Relaxed structures from a DFT study of Bi on Se's site in GeAsSe (Pnna)

They can include metastable forms and reference structures, such as a clean host or a free molecule. Learned potentials proposed many of the starting structures, and made any amorphous part.

A periodic cell (As16BiGe16Se15, charge -1), relaxed in r2SCAN+rVV10:
48
Lattice="10.1717 0 0 0 10.1885 0 0 0 11.9088" pbc="T T T"
Se 0.316 8.592 1.219
Se 5.4 8.623 1.247
Se 2.193 1.513 1.299
Se 7.259 1.638 1.275
As 4.75 4.133 1.54
As 9.856 4.19 1.542
As 3.01 5.853 1.504
As 8.084 5.9 1.486
Ge 6.309 0.036 2.745
Ge 1.254 10.099 2.77
Ge 8.718 2.531 2.939
Ge 4.03 7.587 2.908
Ge 9.146 7.593 2.949
Ge 3.619 2.471 2.96
Ge 6.414 5.061 3.105
Ge 1.318 5.114 3.186
As 9.726 0.798 4.347
As 7.944 9.268 4.275
As 4.691 0.837 4.365
As 2.858 9.161 4.394
Se 2.233 3.442 4.604
Se 7.356 3.53 4.633
Se 5.479 6.665 4.573
Bi 0.5 6.857 5.01
Se 7.947 6.701 7.231
Se 4.715 3.524 7.272
Se 9.819 3.507 7.261
Se 2.98 6.723 7.324
As 2.153 0.931 7.506
As 7.237 0.911 7.505
As 0.405 9.357 7.528
As 5.482 9.353 7.498
Ge 8.883 5.117 8.718
Ge 3.807 5.077 8.805
Ge 6.133 2.576 8.945
Ge 1.504 7.676 8.949
Ge 6.548 7.652 8.932
Ge 1.025 2.567 8.965
Ge 3.808 0.029 9.114
Ge 8.874 0.02 9.131
As 0.36 6.002 10.331
As 2.092 4.262 10.398
As 7.223 4.271 10.368
As 5.459 5.984 10.382
Se 4.693 1.64 10.603
Se 9.758 1.631 10.619
Se 2.891 8.644 10.618
Se 7.969 8.603 10.6

A periodic cell (As16BiGe16Se15, charge +1), relaxed in r2SCAN+rVV10 with forces of up to 0.25 eV/Å left:
48
Lattice="10.1717 0 0 0 10.1885 0 0 0 11.9088" pbc="T T T"
Se 0.037 8.645 1.145
Se 2.111 1.645 1.188
Se 5.606 8.555 1.172
As 3.034 5.646 1.363
Se 7.192 1.605 1.45
As 4.819 3.979 1.589
As 9.788 4.178 1.695
As 8.042 5.904 1.696
Ge 0.984 0.081 2.516
Ge 4.113 7.423 2.601
Ge 6.28 10.107 2.842
Ge 3.546 2.374 2.976
Ge 9.12 7.652 3.049
Ge 8.626 2.545 3.124
Ge 6.336 5.011 3.247
Ge 1.393 5.095 3.173
As 2.679 9.015 3.8
As 4.4 0.532 4.407
As 9.741 0.801 4.429
As 7.924 9.274 4.446
Se 2.23 3.424 4.633
Se 5.272 6.686 4.552
Se 7.228 3.488 4.803
Bi 0.879 7.113 4.985
Se 9.872 3.601 7.205
Se 7.963 6.668 7.197
Se 4.741 3.544 7.303
Se 3.072 6.842 7.428
As 2.226 0.944 7.536
As 7.232 0.946 7.5
As 5.473 9.378 7.523
As 0.479 9.383 7.579
Ge 8.927 5.145 8.725
Ge 3.86 5.104 8.831
Ge 1.061 2.613 8.907
Ge 6.587 7.675 8.888
Ge 6.174 2.607 8.973
Ge 8.892 0.06 9.09
Ge 1.545 7.727 9.052
Ge 3.842 0.06 9.195
As 2.119 4.266 10.37
As 7.292 4.289 10.383
As 0.391 6.009 10.362
As 5.543 6.004 10.368
Se 8.028 8.604 10.534
Se 9.764 1.697 10.559
Se 4.76 1.675 10.65
Se 2.896 8.716 10.729

A periodic cell (As16BiGe16Se15, charge +3), relaxed in r2SCAN+rVV10:
48
Lattice="10.1717 0 0 0 10.1885 0 0 0 11.9088" pbc="T T T"
Se 2.103 1.423 1.186
Se 0.25 8.335 1.303
Se 7.347 1.623 1.398
Se 5.886 8.543 1.366
As 7.96 5.657 1.479
As 4.686 4.061 1.566
As 3.025 5.859 1.566
As 9.933 4.24 1.699
Ge 8.402 7.843 2.429
Ge 1.198 10.032 2.677
Ge 6.401 0.121 2.95
Ge 3.475 2.391 2.874
Ge 4.258 7.509 2.873
Ge 8.811 2.533 3.053
Ge 6.335 4.884 3.2
Ge 1.33 5.25 3.337
As 2.946 9.115 4.164
As 4.544 0.79 4.417
As 9.878 0.776 4.405
As 8.091 9.258 4.451
Se 2.138 3.371 4.561
Se 5.482 6.557 4.648
Se 7.351 3.417 4.724
Bi 0.545 6.381 5.868
Se 9.938 3.814 7.097
Se 4.633 3.541 7.21
Se 7.827 6.623 7.22
Se 2.922 6.852 7.327
As 7.16 0.929 7.369
As 2.207 0.95 7.446
As 0.45 9.393 7.504
As 5.436 9.353 7.459
Ge 1.151 2.672 8.847
Ge 3.815 5.107 8.764
Ge 8.845 5.169 8.785
Ge 6.094 2.603 8.854
Ge 6.558 7.759 8.934
Ge 8.848 0.127 8.958
Ge 3.827 0.088 9.125
Ge 1.455 7.796 9.08
Se 9.667 1.874 10.344
As 7.175 4.258 10.328
As 5.471 6.056 10.333
As 2.118 4.317 10.372
As 0.348 6.039 10.379
Se 8.081 8.695 10.493
Se 4.749 1.674 10.586
Se 2.975 8.67 10.644

A periodic cell (As16BiGe16Se15, atomic moments summing to 0.6 μB), relaxed in r2SCAN+rVV10 with forces of up to 0.12 eV/Å left:
48
Lattice="10.1717 0 0 0 10.1885 0 0 0 11.9088" pbc="T T T"
Se 0.269 8.557 1.245
Se 5.471 8.588 1.229
Se 2.159 1.543 1.252
Se 7.243 1.62 1.317
As 4.753 4.094 1.543
As 3.007 5.809 1.471
As 9.818 4.176 1.572
As 8.052 5.896 1.571
Ge 1.207 10.139 2.708
Ge 4.05 7.557 2.831
Ge 6.312 10.183 2.763
Ge 3.586 2.44 2.94
Ge 8.684 2.527 2.988
Ge 9.102 7.606 2.997
Ge 6.364 5.035 3.155
Ge 1.326 5.079 3.155
As 2.834 9.139 4.269
As 7.927 9.275 4.346
As 4.618 0.763 4.372
As 9.733 0.796 4.365
Se 2.221 3.425 4.595
Se 5.403 6.658 4.582
Se 7.298 3.496 4.676
Bi 0.58 6.87 5.027
Se 9.847 3.563 7.23
Se 7.929 6.687 7.241
Se 4.725 3.543 7.282
Se 3.028 6.794 7.377
As 2.185 0.942 7.509
As 7.224 0.925 7.501
As 0.434 9.377 7.55
As 5.47 9.36 7.527
Ge 8.899 5.128 8.727
Ge 3.833 5.099 8.816
Ge 1.047 2.596 8.932
Ge 6.563 7.676 8.944
Ge 6.141 2.589 8.953
Ge 1.515 7.705 8.996
Ge 8.877 0.046 9.109
Ge 3.806 0.047 9.156
As 0.37 6.011 10.347
As 2.103 4.272 10.386
As 7.257 4.265 10.373
As 5.505 5.983 10.382
Se 4.71 1.662 10.621
Se 9.75 1.683 10.577
Se 8.008 8.617 10.588
Se 2.875 8.684 10.676

A periodic cell (As16BiGe16Se15, charge +2, atomic moments summing to 0.6 μB), relaxed in r2SCAN+rVV10 with forces of up to 0.19 eV/Å left:
48
Lattice="10.1717 0 0 0 10.1885 0 0 0 11.9088" pbc="T T T"
Se 0.015 8.632 1.013
Se 2.102 1.633 1.186
As 3.102 5.793 1.439
Se 7.226 1.649 1.543
As 7.917 5.71 1.493
Se 5.884 8.655 1.453
As 4.736 3.982 1.639
As 9.88 4.252 1.634
Ge 8.382 7.931 2.405
Ge 1.041 10.18 2.471
Ge 4.268 7.425 2.796
Ge 3.397 2.468 3.033
Ge 8.778 2.602 3.099
Ge 6.298 0.165 3.156
Ge 1.316 5.351 3.197
Ge 6.343 4.917 3.256
As 2.727 9.015 3.871
As 9.914 0.834 4.38
As 4.253 0.671 4.55
As 8.175 9.253 4.515
Se 2.068 3.592 4.635
Se 5.452 6.618 4.668
Se 7.412 3.518 4.815
Bi 0.669 7.389 5.114
Se 8.054 6.568 7.146
Se 4.657 3.456 7.237
Se 9.918 3.498 7.285
Se 2.912 6.761 7.324
As 7.25 0.893 7.433
As 5.489 9.326 7.435
As 2.232 0.919 7.597
As 0.487 9.368 7.658
Ge 3.805 5.052 8.747
Ge 8.944 5.068 8.745
Ge 6.611 7.611 8.768
Ge 6.145 2.555 8.883
Ge 1.077 2.554 9.025
Ge 8.856 0.057 9.106
Ge 1.54 7.673 9.078
Ge 3.901 10.166 9.162
As 5.517 5.987 10.25
As 7.231 4.232 10.313
As 2.158 4.258 10.418
As 0.386 5.962 10.391
Se 7.989 8.535 10.463
Se 4.836 1.574 10.615
Se 9.741 1.633 10.636
Se 3.026 8.582 10.692

A periodic cell (As16BiGe16Se15, charge +5), relaxed in r2SCAN+rVV10 with forces of up to 0.12 eV/Å left:
48
Lattice="10.1717 0 0 0 10.1885 0 0 0 11.9088" pbc="T T T"
Se 0.15 8.504 1.151
Se 6.007 8.593 1.179
Se 1.714 1.811 1.305
As 3.081 5.859 1.385
Se 7.471 1.742 1.498
As 4.719 4.055 1.499
As 8.047 5.567 1.487
As 9.949 4.274 2.288
Ge 8.364 7.858 2.313
Ge 4.311 7.568 2.636
Ge 1.06 10.113 2.645
Ge 6.399 0.135 2.857
Ge 3.44 2.488 2.853
Ge 6.319 4.891 3.167
Ge 8.712 2.471 3.41
Ge 1.606 5.449 3.4
As 2.919 9.114 3.941
As 4.487 0.784 4.276
As 7.967 9.139 4.423
As 9.806 0.603 4.549
Se 5.466 6.665 4.498
Se 2.284 3.56 4.645
Se 7.163 3.481 4.877
Bi 0.493 6.473 6.03
Se 9.979 3.806 7.116
Se 4.592 3.469 7.223
Se 7.837 6.483 7.164
As 7.157 0.895 7.306
As 2.26 0.912 7.426
Se 2.913 6.826 7.401
As 5.425 9.317 7.403
As 0.521 9.318 7.536
Ge 1.166 2.605 8.838
Ge 6.12 2.557 8.831
Ge 3.809 5.042 8.789
Ge 8.87 5.11 8.825
Ge 6.57 7.715 8.841
Ge 8.837 0.077 8.88
Ge 3.868 0.054 9.129
Ge 1.489 7.776 9.2
Se 9.663 1.786 10.297
As 7.174 4.206 10.325
As 5.5 6.035 10.288
As 2.132 4.229 10.39
As 0.375 5.966 10.437
Se 8.117 8.607 10.384
Se 4.815 1.621 10.584
Se 2.998 8.719 10.728

A periodic cell (As16BiGe16Se15, charge +4, atomic moments summing to 0.6 μB), relaxed in r2SCAN+rVV10:
48
Lattice="10.1717 0 0 0 10.1885 0 0 0 11.9088" pbc="T T T"
Se 1.934 1.597 1.235
Se 0.187 8.422 1.223
Se 5.953 8.571 1.295
Se 7.408 1.669 1.425
As 4.711 4.056 1.528
As 7.979 5.638 1.495
As 3.065 5.865 1.482
As 9.932 4.275 1.955
Ge 8.372 7.868 2.387
Ge 1.144 10.059 2.658
Ge 4.287 7.538 2.777
Ge 6.4 0.145 2.915
Ge 3.473 2.434 2.862
Ge 8.773 2.511 3.198
Ge 6.32 4.885 3.194
Ge 1.467 5.358 3.37
As 2.937 9.113 4.071
As 4.516 0.79 4.365
As 8.038 9.227 4.45
As 9.854 0.707 4.46
Se 2.195 3.463 4.588
Se 5.461 6.595 4.595
Se 7.248 3.414 4.781
Bi 0.524 6.404 5.964
Se 9.951 3.796 7.103
Se 4.617 3.507 7.217
Se 7.824 6.544 7.182
As 7.159 0.917 7.345
As 2.239 0.935 7.437
Se 2.919 6.839 7.36
As 5.431 9.34 7.434
As 0.489 9.361 7.511
Ge 1.159 2.637 8.843
Ge 3.811 5.072 8.775
Ge 8.849 5.134 8.796
Ge 8.846 0.098 8.918
Ge 6.101 2.579 8.854
Ge 6.565 7.734 8.882
Ge 3.846 0.072 9.132
Ge 1.471 7.792 9.136
Se 9.671 1.824 10.322
As 7.175 4.23 10.331
As 5.486 6.045 10.31
As 2.122 4.276 10.379
As 0.355 6.002 10.395
Se 8.101 8.643 10.434
Se 4.773 1.648 10.594
Se 2.981 8.695 10.689

A periodic cell (As16BiGe16Se15, charge +4, atomic moments summing to 0.6 μB), relaxed in r2SCAN+rVV10:
48
Lattice="10.1717 0 0 0 10.1885 0 0 0 11.9088" pbc="T T T"
Se 1.982 1.577 1.209
Se 0.092 8.393 1.198
Se 5.835 8.592 1.387
Se 7.341 1.604 1.462
As 7.854 5.631 1.534
As 2.969 5.854 1.543
As 4.615 4.054 1.598
As 9.845 4.314 1.929
Ge 8.256 7.884 2.375
Ge 1.027 10.099 2.562
Ge 4.21 7.473 2.862
Ge 6.279 0.173 3.006
Ge 3.353 2.47 2.962
Ge 8.712 2.543 3.187
Ge 6.23 4.862 3.264
Ge 1.318 5.402 3.418
As 2.784 9.114 4
As 9.841 0.757 4.435
As 4.369 0.781 4.493
As 8.053 9.233 4.472
Se 2.034 3.505 4.648
Se 5.403 6.578 4.688
Se 7.163 3.332 4.801
Bi 0.568 7.543 5.574
Se 8.172 6.479 7.011
Se 4.567 3.339 7.155
Se 9.926 3.391 7.275
Se 2.816 6.829 7.288
As 5.542 9.359 7.345
As 7.303 0.925 7.37
As 2.321 0.905 7.567
As 0.548 9.403 7.796
Ge 3.744 4.99 8.602
Ge 6.704 7.635 8.605
Ge 9.008 5.016 8.707
Ge 6.135 2.561 8.815
Ge 1.115 2.494 9.017
Ge 8.798 0.102 9.121
Ge 3.991 10.139 9.144
Ge 1.55 7.662 9.197
As 5.504 6.032 10.013
As 7.2 4.271 10.202
As 2.206 4.219 10.368
As 0.398 5.885 10.423
Se 8.052 8.457 10.378
Se 4.907 1.559 10.589
Se 9.809 1.562 10.662
Se 3.137 8.544 10.693

A periodic cell (As16BiGe16Se15, charge +3), relaxed in r2SCAN+rVV10:
48
Lattice="10.1717 0 0 0 10.1885 0 0 0 11.9088" pbc="T T T"
Se 2.113 1.524 1.174
Se 0.075 8.452 1.154
Se 5.879 8.631 1.406
Se 7.283 1.631 1.519
As 7.895 5.668 1.5
As 3.071 5.788 1.467
As 4.713 3.982 1.616
As 9.891 4.279 1.695
Ge 8.289 7.898 2.395
Ge 1.028 10.141 2.515
Ge 4.273 7.416 2.8
Ge 3.403 2.428 2.987
Ge 6.316 0.159 3.095
Ge 8.788 2.596 3.118
Ge 6.316 4.877 3.257
Ge 1.343 5.339 3.27
As 2.8 9.062 3.881
As 9.897 0.818 4.41
As 8.124 9.265 4.496
As 4.347 0.712 4.554
Se 2.072 3.51 4.614
Se 5.44 6.591 4.668
Se 7.354 3.452 4.809
Bi 0.869 7.36 5.326
Se 8.113 6.589 7.073
Se 4.607 3.415 7.152
Se 9.924 3.483 7.253
Se 2.868 6.911 7.28
As 7.274 0.936 7.411
As 5.514 9.378 7.401
As 2.236 0.936 7.595
As 0.451 9.441 7.678
Ge 3.745 5.034 8.611
Ge 8.936 5.066 8.689
Ge 6.669 7.665 8.688
Ge 6.113 2.587 8.833
Ge 1.074 2.566 9.021
Ge 8.834 0.131 9.136
Ge 1.46 7.743 9.116
Ge 3.921 10.184 9.147
As 5.472 6.044 10.081
As 7.178 4.288 10.233
As 2.161 4.299 10.355
As 0.352 5.961 10.367
Se 8.022 8.534 10.433
Se 4.85 1.601 10.593
Se 3.066 8.552 10.647
Se 9.742 1.688 10.665

A periodic cell (As16BiGe16Se15, charge +3), relaxed in r2SCAN+rVV10 with forces of up to 0.11 eV/Å left:
48
Lattice="10.1717 0 0 0 10.1885 0 0 0 11.9088" pbc="T T T"
Se 2.132 1.436 1.186
Se 0.269 8.365 1.264
Se 5.905 8.566 1.349
Se 7.341 1.649 1.415
As 7.984 5.668 1.454
As 3.062 5.853 1.543
As 4.722 4.052 1.569
As 9.957 4.243 1.667
Ge 8.427 7.859 2.4
Ge 1.216 10.042 2.665
Ge 4.281 7.514 2.849
Ge 3.499 2.396 2.884
Ge 6.409 0.129 2.956
Ge 8.839 2.549 3.046
Ge 6.369 4.899 3.19
Ge 1.351 5.258 3.307
As 2.959 9.108 4.147
As 4.551 0.785 4.428
As 9.898 0.784 4.395
As 8.116 9.263 4.433
Se 2.152 3.389 4.553
Se 5.513 6.578 4.628
Se 7.424 3.478 4.732
Bi 0.566 6.367 5.851
Se 9.955 3.8 7.101
Se 4.657 3.545 7.194
Se 7.853 6.619 7.213
Se 2.938 6.844 7.303
As 7.178 0.927 7.36
As 2.224 0.951 7.439
As 5.457 9.347 7.444
As 0.472 9.389 7.495
Ge 3.829 5.105 8.747
Ge 6.111 2.605 8.842
Ge 8.866 5.166 8.782
Ge 8.868 0.123 8.946
Ge 1.168 2.665 8.852
Ge 6.578 7.755 8.923
Ge 3.848 0.083 9.109
Ge 1.479 7.784 9.062
Se 9.686 1.859 10.348
As 7.192 4.255 10.322
As 5.485 6.052 10.319
As 2.14 4.317 10.367
As 0.37 6.038 10.374
Se 8.098 8.692 10.481
Se 4.769 1.67 10.571
Se 2.994 8.667 10.628

A periodic cell (As16BiGe16Se15, charge +2, atomic moments summing to 0.6 μB), relaxed in r2SCAN+rVV10 with forces of up to 0.20 eV/Å left:
48
Lattice="10.1717 0 0 0 10.1885 0 0 0 11.9088" pbc="T T T"
Se 0.148 8.578 1.136
Se 2.143 1.637 1.183
Se 5.564 8.576 1.168
Se 7.199 1.609 1.401
As 3.013 5.684 1.413
As 4.782 3.995 1.599
As 9.816 4.184 1.649
As 8.019 5.868 1.678
Ge 1.036 0.076 2.517
Ge 4.117 7.443 2.649
Ge 6.269 10.137 2.807
Ge 9.053 7.679 2.939
Ge 3.529 2.397 3.002
Ge 8.639 2.555 3.073
Ge 6.313 4.992 3.25
Ge 1.349 5.125 3.205
As 2.704 9.042 3.862
As 4.432 0.573 4.436
As 9.764 0.818 4.383
As 7.952 9.293 4.413
Se 2.176 3.427 4.643
Se 5.353 6.719 4.558
Se 7.256 3.475 4.776
Bi 0.829 7.169 5.056
Se 9.871 3.552 7.214
Se 8.009 6.657 7.163
Se 4.742 3.52 7.255
Se 3.024 6.888 7.317
As 2.249 0.959 7.534
As 7.272 0.971 7.472
As 5.523 9.385 7.497
As 0.479 9.425 7.572
Ge 3.839 5.119 8.72
Ge 8.929 5.121 8.705
Ge 1.09 2.616 8.926
Ge 6.175 2.612 8.947
Ge 6.642 7.688 8.85
Ge 1.526 7.742 9.013
Ge 8.905 0.1 9.098
Ge 3.882 0.052 9.161
As 2.164 4.3 10.335
As 0.402 6.006 10.32
As 5.521 6.034 10.278
As 7.267 4.312 10.35
Se 8.05 8.622 10.527
Se 4.798 1.648 10.634
Se 9.803 1.699 10.588
Se 2.975 8.642 10.658

A periodic cell (As16BiGe16Se15, charge +2, atomic moments summing to 0.6 μB), relaxed in r2SCAN+rVV10 with forces of up to 0.12 eV/Å left:
48
Lattice="10.1717 0 0 0 10.1885 0 0 0 11.9088" pbc="T T T"
Se 2.108 1.559 1.192
Se 0.11 8.522 1.239
Se 5.591 8.532 1.209
Se 7.208 1.559 1.42
As 3.026 5.651 1.388
As 4.794 3.959 1.577
As 9.777 4.186 1.683
As 7.996 5.882 1.762
Ge 1.012 0.037 2.58
Ge 4.101 7.417 2.656
Ge 6.278 10.107 2.845
Ge 3.529 2.348 2.966
Ge 8.62 2.53 3.095
Ge 9.027 7.656 3.076
Ge 1.374 5.093 3.179
Ge 6.272 4.953 3.272
As 2.714 9.023 3.886
As 9.76 0.836 4.442
As 4.445 0.576 4.459
As 7.937 9.322 4.492
Se 2.194 3.395 4.612
Se 5.282 6.652 4.587
Se 7.203 3.423 4.787
Bi 0.857 7.094 5.085
Se 9.864 3.679 7.167
Se 7.969 6.755 7.223
Se 4.754 3.604 7.281
Se 3.046 6.96 7.373
As 2.212 0.985 7.524
As 7.231 1.001 7.508
As 0.444 9.449 7.546
As 5.478 9.423 7.542
Ge 8.918 5.198 8.716
Ge 3.85 5.184 8.769
Ge 1.077 2.697 8.864
Ge 6.621 7.769 8.931
Ge 6.16 2.664 8.975
Ge 1.507 7.816 9.035
Ge 8.908 0.156 9.094
Ge 3.841 0.138 9.183
As 2.138 4.342 10.329
As 0.398 6.069 10.331
As 5.516 6.092 10.346
As 7.265 4.365 10.364
Se 9.789 1.804 10.537
Se 8.056 8.721 10.573
Se 4.744 1.742 10.654
Se 2.928 8.74 10.686

A periodic cell (As16BiGe16Se15, charge +1), relaxed in r2SCAN+rVV10 with forces of up to 0.13 eV/Å left:
48
Lattice="10.1717 0 0 0 10.1885 0 0 0 11.9088" pbc="T T T"
Se 2.083 1.325 1.206
Se 7.442 1.491 1.208
Se 5.56 8.537 1.172
As 4.714 4.052 1.365
As 3.036 5.822 1.405
As 9.807 4.166 1.499
As 8.014 5.85 1.481
Se 0.541 8.096 1.989
Ge 3.573 2.384 2.748
Ge 6.404 10.161 2.666
Ge 4.132 7.562 2.805
Ge 8.751 2.481 2.933
Ge 6.316 4.902 3.015
Ge 1.374 4.982 3.042
Ge 1.31 10.139 2.96
Ge 8.697 7.391 3.281
As 4.783 0.895 4.25
As 3.137 9.255 4.342
As 7.891 9.372 4.446
As 9.753 0.84 4.469
Se 2.245 3.332 4.475
Se 5.463 6.542 4.506
Se 7.276 3.414 4.562
Bi 0.757 6.992 4.74
Se 9.841 3.622 7.128
Se 4.691 3.523 7.229
Se 7.948 6.702 7.188
Se 2.909 6.762 7.254
As 2.167 0.919 7.465
As 7.178 0.932 7.466
As 5.446 9.342 7.486
As 0.401 9.374 7.458
Ge 3.795 5.119 8.715
Ge 8.869 5.124 8.677
Ge 1.048 2.632 8.826
Ge 6.087 2.587 8.925
Ge 1.459 7.705 8.916
Ge 6.596 7.702 8.893
Ge 8.88 0.078 9.027
Ge 3.788 0.035 9.118
As 2.094 4.285 10.306
As 7.197 4.291 10.307
As 0.349 6.009 10.285
As 5.464 6.03 10.284
Se 9.755 1.727 10.472
Se 8.055 8.646 10.532
Se 4.683 1.636 10.604
Se 2.849 8.633 10.598

A periodic cell (As16BiGe16Se15, atomic moments summing to 0.6 μB), relaxed in r2SCAN+rVV10 with forces of up to 0.13 eV/Å left:
48
Lattice="10.1717 0 0 0 10.1885 0 0 0 11.9088" pbc="T T T"
Se 2.179 1.492 1.225
Se 5.468 8.576 1.207
Se 7.255 1.607 1.268
Se 0.354 8.464 1.29
As 4.746 4.095 1.517
As 9.83 4.173 1.523
As 3.009 5.821 1.473
As 8.055 5.889 1.523
Ge 1.249 10.109 2.718
Ge 6.33 10.175 2.72
Ge 4.072 7.557 2.841
Ge 3.595 2.425 2.904
Ge 8.708 2.512 2.932
Ge 9.101 7.559 3.002
Ge 6.379 5.016 3.114
Ge 1.324 5.055 3.137
As 4.655 0.775 4.348
As 9.753 0.794 4.334
As 2.903 9.168 4.287
As 7.951 9.28 4.304
Se 2.22 3.382 4.562
Se 7.328 3.477 4.628
Se 5.446 6.638 4.563
Bi 0.491 6.756 5.067
Se 9.83 3.571 7.221
Se 4.734 3.56 7.259
Se 7.918 6.705 7.251
Se 3.028 6.81 7.346
As 2.172 0.95 7.483
As 7.224 0.937 7.488
As 0.417 9.387 7.529
As 5.476 9.369 7.516
Ge 8.888 5.135 8.726
Ge 3.839 5.122 8.787
Ge 1.044 2.604 8.914
Ge 6.135 2.599 8.937
Ge 1.512 7.717 8.967
Ge 6.561 7.702 8.961
Ge 3.8 0.063 9.127
Ge 8.873 0.06 9.101
As 0.375 6.023 10.325
As 2.111 4.287 10.355
As 7.236 4.277 10.364
As 5.489 6.004 10.38
Se 4.688 1.682 10.599
Se 9.754 1.695 10.565
Se 8.019 8.636 10.595
Se 2.875 8.695 10.645

A periodic cell (As16BiGe16Se15, charge -1), relaxed in r2SCAN+rVV10 with forces of up to 0.11 eV/Å left:
48
Lattice="10.1717 0 0 0 10.1885 0 0 0 11.9088" pbc="T T T"
Se 0.229 8.619 1.19
Se 2.182 1.468 1.308
Se 7.228 1.616 1.315
Se 5.398 8.605 1.276
As 9.819 4.166 1.528
As 3.03 5.801 1.473
As 8.042 5.878 1.491
As 4.755 4.066 1.564
Ge 6.277 0.023 2.8
Ge 1.223 10.056 2.769
Ge 4.013 7.54 2.901
Ge 9.107 7.587 2.932
Ge 3.6 2.417 2.987
Ge 8.709 2.511 2.958
Ge 6.398 5.026 3.127
Ge 1.317 5.084 3.128
As 7.933 9.247 4.301
As 4.648 0.793 4.401
As 9.722 0.78 4.365
As 2.772 9.046 4.398
Se 2.191 3.426 4.588
Se 5.449 6.63 4.583
Se 7.393 3.543 4.666
Bi 0.518 6.851 4.951
Se 4.706 3.498 7.245
Se 9.832 3.493 7.247
Se 7.958 6.676 7.24
Se 2.974 6.715 7.335
As 2.14 0.885 7.496
As 7.218 0.873 7.485
As 0.39 9.318 7.54
As 5.461 9.314 7.497
Ge 8.893 5.086 8.719
Ge 3.805 5.045 8.787
Ge 1.024 2.532 8.949
Ge 6.118 2.543 8.92
Ge 6.543 7.62 8.928
Ge 1.492 7.645 8.969
Ge 3.787 10.18 9.118
Ge 8.85 10.184 9.121
As 7.216 4.231 10.342
As 0.365 5.957 10.345
As 2.1 4.217 10.386
As 5.456 5.945 10.368
Se 4.679 1.616 10.586
Se 9.732 1.62 10.597
Se 2.87 8.622 10.641
Se 7.95 8.582 10.599

A periodic cell (As16BiGe16Se15, charge +3), relaxed in r2SCAN+rVV10:
48
Lattice="10.1717 0 0 0 10.1885 0 0 0 11.9088" pbc="T T T"
Se 2.084 1.51 1.184
Se 0.063 8.419 1.194
Se 5.886 8.62 1.411
Se 7.286 1.621 1.532
As 7.886 5.652 1.53
As 3.076 5.758 1.458
As 4.717 3.949 1.619
As 9.882 4.266 1.721
Ge 8.272 7.878 2.434
Ge 1.004 10.129 2.533
Ge 4.276 7.394 2.787
Ge 3.394 2.402 2.99
Ge 6.315 0.149 3.105
Ge 8.779 2.582 3.146
Ge 6.3 4.85 3.274
Ge 1.363 5.316 3.272
As 2.8 9.042 3.866
As 9.88 0.796 4.438
As 8.094 9.257 4.525
As 4.338 0.689 4.557
Se 2.081 3.492 4.624
Se 5.424 6.575 4.671
Se 7.332 3.429 4.832
Bi 0.923 7.331 5.32
Se 8.096 6.616 7.098
Se 4.621 3.431 7.173
Se 9.921 3.518 7.246
Se 2.898 6.93 7.298
As 7.276 0.944 7.429
As 5.513 9.39 7.426
As 2.235 0.947 7.597
As 0.451 9.448 7.668
Ge 3.759 5.047 8.634
Ge 8.932 5.089 8.697
Ge 6.666 7.68 8.721
Ge 6.124 2.598 8.855
Ge 1.073 2.588 9.007
Ge 8.847 0.136 9.142
Ge 1.463 7.761 9.118
Ge 3.917 0.02 9.16
As 5.477 6.051 10.114
As 7.19 4.299 10.254
As 2.159 4.306 10.358
As 0.359 5.977 10.368
Se 8.036 8.551 10.453
Se 4.847 1.62 10.61
Se 9.747 1.71 10.657
Se 3.058 8.575 10.657
